First-principles data

Compound  Symmetry  Case  Functional  Remark  Result  experiment
HfTiO4  I-4m2  ε_biax = +0.75% in the (001) plane  PET-MAD-S 1.6 (machine-learned potential)  -  atomic volume 12.8 Å³/atom  -
SrPbCrNbO6  F-43m  -2.25% biaxial strain in the (001) plane  PBEsol  -  calculated energy gap 0.33 eV  -
alpha-Co  P6_3/mmc  ε_biax = +1.2% in the (0001) plane  PET-OMat-S (machine-learned potential)  -  strain energy Es 3.472 meV per atom; avg. in-plane stress (+ = tension) 4.239 GPa  -
InP  P63mc  on the lattice of InAs  PET-OMAD-S+D3(BJ) (machine-learned potential)  -  B0 42 GPa  unstrained InP (F-43m): bulk modulus 71 GPa (from measured elastic constants)
ZrWFe2Si2  Pm  -  PBE  -  a 6.349 angstrom; b 3.692 angstrom; cell parameter along the c axis 10.60 angstrom; cell angle beta (conventional cell) 90.70 deg  -
ZrTiSiGe  Pm  under 12 GPa  PBEsol  -  atomic volume 15.1 Å³/atom  -
WMoS4  Pmma  -  r2SCAN+rVV10  -  electron effective mass 0.61 mₑ  -
CdHgCu4Si2Se8  Pm  -  HSE06  -  calculated energy gap 1.29 eV  -
Ga2PSb  P-4m2  on the lattice of Ga2AsSb  HSE06  -  calculated energy gap 0.65 eV  -
CdHgZn3S5  R3m  -0.75% biaxial strain in the (11-20) plane  PBEsol  -  mh* (harmonic average over directions) 0.392 mₑ; strain energy Es 0.958 meV per atom; avg. in-plane stress (+ = tension) -0.834 GPa  -
RuPdGeSi  Pmn2_1  -  SevenNet-0 (machine-learned potential)  -  enthalpy of formation -0.52 eV per atom  -
VI2  P-3m1  -  rSCAN  -  net magnetic moment μ 1.00 μ_B/atom  -
W2MoSi6  C222  -  LDA  without LO-TO splitting  top zone-centre optical mode 424 cm⁻¹  -
TlPbI3  Cmcm  +3% [001]/[100] shear strain  PBE  -  average nearest-neighbour interatomic distance 3.307 angstrom; smallest first-neighbour distance of iodine 3.256 angstrom; maximum distance from I to its first-shell neighbors 3.490 angstrom  -
zinc-blende SiGe  -  -  PBE  -  total-energy difference E − E_R3m 2.08 meV per atom  -
K2S3  Cmc21  -  PBE  -  atomic volume 28.5 Å³/atom  volume 27.08 Å³/atom (diffraction)